When W6PtRh (P4/mmm) (at 3 GPa) is calculated with r2SCAN meta-GGA, the average volume per atom is 15 Å^3/atom.
When tetragonal GaPtTi4 (I422) is calculated with r2SCAN meta-GGA, the average volume per atom is 17 Å^3/atom.
We ran DFT-LDA on SnBr2 (Pnma) (+3% uniaxial strain along [001]) and found that its average volume per atom is 29 Å^3/atom.
When triclinic MoPbSe4 (P-1) is calculated with PET-OMat-S (machine-learned potential) (remark: doubtful: it relaxed to a cell whose proportions differ from the given one's by over 8%), the average volume per atom is 27 Å^3/atom.
When cubic PbPdTi (F-43m) is calculated with EAM (force field), the average volume per atom is 24 Å^3/atom.
We ran r2SCAN+D3(BJ) on C3H7NO2 (P-1) (at 2 GPa) and found that its average volume per atom is 8 Å^3/atom. Experimentally, C3H7NO2 (P-1) at ambient pressure has a volume of 9.91 Å³/atom (diffraction).
We ran DFT (PBEsol) on trigonal Zn5BeTe6 (P3m1) and found that its average volume per atom is 27 Å^3/atom.
When trigonal ordered Hf0.8Zr0.2S1.2Se0.8 (P3m1) (under 2 GPa) is calculated with PET-OMat-S+D3(BJ) (machine-learned potential), the average volume per atom is 22 Å^3/atom.
We ran SG4 on tetragonal Cu5Li4 (I4/mmm) and found that its average volume per atom is 12 Å^3/atom.
When tetragonal AlCdMg6 (P4/mmm) is calculated with SevenNet-l3i5 (machine-learned potential), the average volume per atom is 21 Å^3/atom.
When tetragonal VHfSb (I4/mmm) is calculated with HSE06 hybrid DFT, the average volume per atom is 19 Å^3/atom.
We ran EAM (force field) on tetragonal NiCo3Fe3 (I4mm) ((110)-plane biaxial strain: -2.4%) and found that its average volume per atom is 11 Å^3/atom.
When Hg3S2Se (P63mc) (+1% biaxial strain in the (0001) plane) is calculated with DFT (PBEsol), the average volume per atom is 27 Å^3/atom.
We ran DFT (PBEsol) on Ga2Al2P3Sb (Cm) and found that its average volume per atom is 22 Å^3/atom.
We ran DFT (PBEsol) on monoclinic ordered Sr0.5Ca0.5Mg2O3 (C2/m) ((001)-plane biaxial strain: +1.5%) and found that its average volume per atom is 12 Å^3/atom.
When Mn4Ni5 (I4/mmm) is calculated with MEAM (force field) (remark: not the ground state), the average volume per atom is 12 Å^3/atom.